Computed values

| formula | symmetry | case | functional | remark | result | observed |
|---|---|---|---|---|---|---|
| titanium antimonide (Ti5Sb3) | P6_3/mcm | (0001) surface | r2SCAN meta-GGA | - | surface energy per unit area 1.02 J/m² | - |
| ThNi2 | P6/mmm | (11-22) surface, no spin | r2SCAN meta-GGA | - | E_vac − EF 3.33 eV | - |
| intermetallic ZrAu3 | Pmmn | - | DFT (PBEsol) | - | ΔHf -0.56 eV per atom | - |
| AgAs2In3Se2 | P-4m2 | (001) surface | r2SCAN meta-GGA | - | ionization energy 5.82 eV | - |
| potassium platinum germanide (KPt4Ge2) | P4_2/mnm | (100) surface | r²SCAN+rVV10 | - | E_vac − EF 3.18 eV | - |
| Ag16Hg7O32RuSi8 | P1 | - | HSE06 hybrid DFT | - | calculated band-gap energy 0.00 eV | - |
| Ba2C3Cs2O9 | I2_13 | - | r²SCAN+rVV10 | - | average volume per atom 17.0 Å³/atom | - |
| silver mercury gallium sulfide (AgHg2GaS4) | I-42m | neutral Ag-site vacancy, Ag-rich conditions | r2SCAN meta-GGA | - | E_form 1.04 eV | - |
| SrCo2V2O8 | I41cd | - | r²SCAN+U | - | average volume per atom 12.2 Å³/atom | - |
| calcium ruthenium oxide (Ca3RuO6) | P2_1/c | - | r²SCAN+U | - | G 59 GPa; modulus of elasticity in tension 153 GPa | - |
| intermetallic Nb2Mn3Al | P6_3/mmc | - | r2SCAN meta-GGA | - | ΔHf -0.19 eV per atom | - |
| lithium aluminum selenide | Pna2_1 | - | r2SCAN meta-GGA | - | calculated band-gap energy 3.81 eV | band gap 3.6 eV (powder, optical band gap) |
| cesium dysprosium mercury telluride (CsDyHgTe3) | Cmcm | - | HSE06+D3 | 4f levels left out | calculated direct gap Eg^dir 1.69 eV; calculated electronic band gap Eg with SOC included 1.46 eV | - |
| orthorhombic lead zirconate | - | - | G0W0 from r²SCAN | - | calculated QP gap at the G0W0 level 4.21 eV | - |
| AlGeTe | R-3m | - | HSE06 hybrid DFT | - | calculated band-gap energy 1.31 eV | - |
| cesium silver titanium telluride (Cs2Ag2TiTe4) | C222 | - | r²SCAN+rVV10 | - | compression modulus 23 GPa | - |
| strontium magnesium germanide (SrMg5Ge2) | Immm | N at an interstitial site | r2SCAN meta-GGA | - | binding energy of a single interstitial N atom 1.60 eV; ΔV on adding one N atom -1.7 Å³; total magnetic moment of the cell with one extra N atom relative to the pristine cell 0.00 μB | - |
| HoVO4 | I41/amd | - | HSE06 hybrid DFT | 4f levels left out | calculated direct gap Eg^dir 4.48 eV | band gap 3.79 eV (optical absorption) |
| Mn2FeZnN | P4/mmm | - | r2SCAN meta-GGA | - | G 80 GPa; modulus of elasticity in tension 202 GPa | - |
| intermetallic La3Ir2 | R-3 | - | r2SCAN meta-GGA | - | G 14 GPa; modulus of elasticity in tension 40 GPa | - |
| ZnMnTi2O6 | R3 | neutral O vacancy | r²SCAN+U | - | net moment change per monovacancy (ΔM_vac) 0.00 μB | - |
| GeMnO4Zn | Pnma | - | r²SCAN+U+rVV10 | - | average volume per atom 11.6 Å³/atom | - |
| GeSe2Sr | P2_1/c | (210) surface | r²SCAN+rVV10 | - | surface energy per unit area 0.49 J/m² | - |
| ZnGeO3 | C2/c | - | a fit to the RPA's screening (on r²SCAN's bands) | - | inverse screening length 1.42 Å⁻¹ | - |
| intermetallic Cu5Ag3 | P4/mmm | - | r2SCAN meta-GGA | - | G 29 GPa; modulus of elasticity in tension 82 GPa | - |
| AlC2Ta3 MAX phase | - | (10-10) surface | r2SCAN meta-GGA | - | E_vac − EF 3.88 eV | - |
| zinc orthotitanate | Imma | Be at an interstitial site | the study of a defect (r²SCAN, against HSE06's band edges, with one trapped carrier's self-interaction removed) | - | formation energy of the defect with the Fermi level at mid-gap, under growth conditions that favour it -0.14 eV; ΔEf of the interstitial (EF at mid-gap, μ of the pure element) -2.82 eV | - |
| Ag2SSnTe2 | Cc | - | r2SCAN meta-GGA | - | ρ 5.74 g/cm3; decomposition energy ΔEd (compound minus competing phases) 47 meV per atom; atomization energy per atom 2.93 eV per atom | - |
| intermetallic MnRh36Sn23 | R3 | - | r2SCAN meta-GGA | - | magnetization M 0.08 μ_B/atom | - |
| NbGe | P213 | dilute Al solute | r2SCAN meta-GGA | - | Al solution enthalpy 0.26 eV; enthalpy of solution of Al at saturation 0.62 eV; volume change per Al solute atom -1.0 Å³ | - |
| brownmillerite-type dicalcium aluminate | - | - | r²SCAN+rVV10 | - | conduction-band density of states effective mass 0.49 m_e; hole density-of-states effective mass 3.09 m_e; closest approach in energy of the next band to the lowest conduction band in the vicinity of the CBM 1.71 eV; electron effective mass in the lightest direction 0.48 m_e; maximum directional electron effective mass 0.53 m_e; energy separation between the CBM and the opposite-spin conduction band edge 0.00 eV | - |
| hafnium titanium nitride (Hf2TiN2) | P6_3mc | - | r2SCAN meta-GGA | - | ρ 11.11 g/cm3; decomposition energy ΔEd (compound minus competing phases) 116 meV per atom; atomization energy per atom 6.92 eV per atom; density of states at the Fermi level 0.33 per eV per atom | - |